Computed values

orthorhombic C₂H₆O₂S (Cmcm) was studied in LDA, where its computed bandgap energy equals 6.50 eV. CoNi4Au3 (Cmmm) was studied in LDA, where its mean atomic volume equals 12.6 Å3/atom. Within PBEsol+DMFT, tetragonal Rh₂YGeP (I4mm) is found to have a maximum PM-phase persistent d-shell moment of 0.079 μB, a largest instantaneous d-shell moment m_inst of 1.193 μB and a quasiparticle mass enhancement of 1.091. Within MACE-MPA-0 (machine-learned potential), tetragonal Li₂BaO₂ (I4₁/amd) is found to have a mean atomic volume of 16.3 Å3/atom. tetragonal TiCdK₂O₄ (I4̄) was studied in MACE-MPA-0+D3(BJ) (machine-learned potential), where its elastic tensor component C44 equals 23.67 GPa, its polycrystalline Poisson's ratio ν (Hill average) equals 0.371, its polycrystalline longitudinal elastic wave velocity v_l equals 4.455 km/s, its polycrystalline shear wave velocity equals 2.017 km/s and its Debye temperature from elastic constants equals 258.9 K. Within r²SCAN, tetragonal AlNi₂Cr (P4/mmm) is found to have a computed bandgap energy of 0.00 eV. Within PBEsol, tetragonal Bi₂Ba₅OS (P4/mmm) is found to have an elastic tensor component C13 of 20.56 GPa, an elastic tensor component C33 of 70.51 GPa, an elastic tensor component C44 of 17.46 GPa, a polycrystalline Poisson's ratio ν (Hill average) of 0.259, a polycrystalline longitudinal elastic wave velocity v_l of 3.318 km/s and a polycrystalline shear wave velocity of 1.892 km/s. tetragonal CoCdOS (P4/nmm) was studied in HSE06, where its N(E) within ~0.2 eV of E_F equals 0.107 states/eV per atom, its degree of spin polarisation around E_F equals 39.38 % and its max. atomic spin moment m_s equals 2.601 μB. Within PBEsol, tetragonal B₄P₃As (I4̄2m) (-3% axial strain in the [001] direction) is found to have a mean atomic volume of 11.8 Å3/atom. hexagonal lanthanum oxysulfide was studied in LDA, where its softest optical mode frequency at q = 0 (negative if unstable) equals 110.3 cm⁻¹. Mg2Sc2Ti (I4/mmm) was studied in PET-OMAD-S (machine-learned potential) (remark: doubtful: it relaxed to a cell whose proportions differ from the given one's by over 8%), where its softest optical mode frequency at q = 0 (negative if unstable) equals 111.1 cm⁻¹. Within r²SCAN, rhombohedral In₄BNP₄ (R3m) is found to have a cell parameter a of 3.862 angstrom, a unit cell dimension c of 48.18 angstrom, a D_calc of 4.867 g/cc, an average nearest-neighbor distance of 2.270 angstrom, a minimum first-shell coordination distance d_min of B of 1.940 angstrom and a longest center-to-vertex distance in the B coordination polyhedron of 1.940 angstrom. tetragonal BST50 (P4/mmm) ((001) biaxial strain, ε = +1.6%) was studied in r²SCAN, where its computed bandgap energy equals 2.13 eV. Measurements on BaSrTi2O6 (alloy, Pm-3m) find a band gap of 3.46 eV (film, optical absorption edge). Within WC, trigonal ZnCd₂S₂Se (P3m1) (at p = 6 GPa) is found to have a m_e* of 0.10 m0. monoclinic ScC₂ (C2/m) was studied in PBEsol, where its cell parameter a equals 4.759 angstrom, its cell parameter along the b axis equals 4.676 angstrom, its unit cell dimension c equals 5.912 angstrom, its D_calc equals 3.518 g/cc, its average nearest-neighbor distance equals 1.619 angstrom and its β angle of the conventional unit cell equals 98.19 °. Within PBE0-1/3, tetragonal Zn₃Se₂Te (I4̄m2) (+2% axial strain in the [100] direction) is found to have a computed bandgap energy of 3.13 eV. tetragonal Cu₂Ta (I4/mmm) was studied in HSEsol, where its mean atomic volume equals 13.6 Å3/atom. tetragonal SrCsP (P4/nmm) was studied in HSE06, where its elastic tensor component C33 equals 34.79 GPa, its elastic tensor component C44 equals 4.34 GPa, its polycrystalline Poisson's ratio ν (Hill average) equals 0.307, its polycrystalline longitudinal elastic wave velocity v_l equals 3.029 km/s, its polycrystalline shear wave velocity equals 1.598 km/s and its Debye temperature from elastic constants equals 156.7 K. cubic Co₃BSn (Pm3̄m) ([001]–[110] shear strain: +0.75%) was studied in v2-sregTM, where its N(E) within ~0.2 eV of E_F equals 0.702 states/eV per atom. tetragonal Tl₂BeGeTe₄ (I4̄2m) (I4̄2m-ordered, unlike-pair fraction 33%) was studied in HSE06, where its computed bandgap energy equals 0.00 eV. Within PBEsol, hexagonal Ni₇V (P6̄m2) is found to have a B_0 of 238 GPa. tetragonal Al₆MoNb (P4/mmm) was studied in r²SCAN, where its cell parameter a equals 3.809 angstrom, its unit cell dimension c equals 8.443 angstrom, its D_calc equals 4.754 g/cc and its average nearest-neighbor distance equals 2.694 angstrom. cubic La₆C₂SnSb (Fm3̄m) was studied in HSE03, where its softest optical mode frequency at q = 0 (negative if unstable) equals 34.96 cm⁻¹. Within HSE06, trigonal ULi₄K₂O₆ (P3̄m1) (remark: doubtful) is found to have a m_e* of 2.95 m0.